Calculated properties

tetragonal Cu2MoTi (P4mm, tetragonal) / EAM (force field) (remark: doubtful: it relaxed to a cell whose proportions differ from the given one's by over 8%) / elastic constant C44 80.80 GPa / ν_VRH 0.304 / longitudinal wave speed c_L in a polycrystal 5.133 km/s / transverse elastic wave velocity in the polycrystal 2.725 km/s / Debye temperature (elastic) 370.8 K
zinc-blende BeS (F-43m), -1.5% uniaxial strain along [111] / MS2 / calculated E_gap 3.51 eV [measured: unstrained BeS (F-43m): band gap = 5.5 eV]
AlB2-type ZrB2 (P6/mmm), at 10 GPa / r2SCAN meta-GGA / ρ(300 K) 4.4 μΩ-cm [measured: ZrB2 (P6/mmm) at ambient pressure: resistivity = 6.36 μΩ cm (polycrystal, 99% dense, 298 K, van der Pauw)]
hexagonal graphite (carbon), 8 GPa / optB88-vdW / volume per atom 7.8 Å³/atom [measured: C (P63/mmc) at ambient pressure: volume = 8.82 Å³/atom (diffraction)]